Computed values

Task: estimate the HSE06 result for KCsO (P4/nmm).
Answer: crystallographic density D<sub>x</sub> 3.689 g/cm^3, mean nearest-neighbor separation 2.590 Å, a-axis lattice constant 5.017 Å, length of lattice vector c 6.725 Å and average Cs-site bond length (8 nearest neighbors) 3.258 Å

Q: What does r²SCAN give for trigonal HgZnTe<sub>2</sub> (#156) (remark: without LO-TO splitting)?
A: The highest Γ-point phonon frequency is 181 cm^-1.

Task: estimate the HSE06 result for tetragonal Na<sub>2</sub>BaS<sub>2</sub> (#139).
Answer: crystallographic density D<sub>x</sub> 3.332 g/cm^3, mean nearest-neighbor separation 2.880 Å, a-axis lattice constant 4.169 Å, length of lattice vector c 14.19 Å and average Na-site bond length (4 nearest neighbors) 2.741 Å

Task: estimate the PBEsol result for tetragonal NiAuIn<sub>2</sub> (#123) (at 10 GPa).
Answer: DOS within ~0.2 eV of E<sub>F</sub> 0.272 states/eV per atom and mean magnitude of the group velocity on the Fermi surface 10.33 10⁵ m/s

Q: What does PET-MAD-S 1.6 (machine-learned potential) give for tetragonal Ti<sub>3</sub>Mo<sub>2</sub>Pd (#123)?
A: The G<sub>H</sub> is 44.72 GPa, the modulus of elasticity (Hill average) is 122.4 GPa, the single-crystal elastic constant C11 is 217.7 GPa, the single-crystal elastic constant C12 is 137.3 GPa, the single-crystal elastic constant C13 is 116.7 GPa and the single-crystal elastic constant C33 is 220.8 GPa.

Q: What does PBEsol give for trigonal dimagnesium silicate (#164) (+2% biaxial strain in the (0001) plane)?
A: The cell volume per atom is 10.8 A^3/atom.
Measurements on unstrained Mg2SiO4 (Pnma) find a volume of 10.37 Å³/atom (diffraction).

Q: What does r²SCAN give for rhombohedral Ge<sub>3</sub>Pb<sub>5</sub> (#160)?
A: The calculated band-gap energy is 0.00 eV.

Q: What does LDA give for monoclinic Ba<sub>4</sub>AsSe<sub>2</sub>I (#10) (remark: without LO-TO splitting)?
A: The highest Γ-point phonon frequency is 150 cm^-1.

Task: estimate the PET-OMat-S (machine-learned potential) result for cubic ScHfCo<sub>4</sub> (#216).
Answer: minimum optical phonon frequency ω<sub>min</sub> at the Γ point (imaginary modes negative) 121.6 cm^-1

Task: estimate the SCAN result for tetragonal Cd<sub>2</sub>GeSe<sub>4</sub> (#82).
Answer: electron effective mass 0.14 m_e

Task: estimate the vdW-DF-cx result for Nb3C (Cmcm) (on the lattice of V3C).
Answer: calculated band-gap energy 0.00 eV

Q: What does r²SCAN give for tetragonal Al<sub>2</sub>Se<sub>5</sub> (#87)?
A: The cell volume per atom is 25.2 A^3/atom.

Q: What does PET-OMAD-S (machine-learned potential) give for rhombohedral AuScS<sub>2</sub> (#166)?
A: The bulk elastic modulus is 66 GPa.

Task: estimate the PBEsol result for 6H-carborundum (#186) (+2.4% biaxial strain in the (0001) plane).
Answer: cell volume per atom 10.8 A^3/atom
When unstrained SiC (6-layer polytype, P63mc) is measured, the volume is 10.36 Å³/atom (diffraction).

Task: estimate the r²SCAN result for monoclinic AlInSSe<sub>2</sub> (#9).
Answer: mean Al–neighbor distance (4 nearest neighbors) 2.371 Å

Q: What does WC give for orthorhombic HfV<sub>2</sub>C (#65) (on the lattice of HfTi2C)?
A: The net magnetic moment μ is 0.00 μB per atom.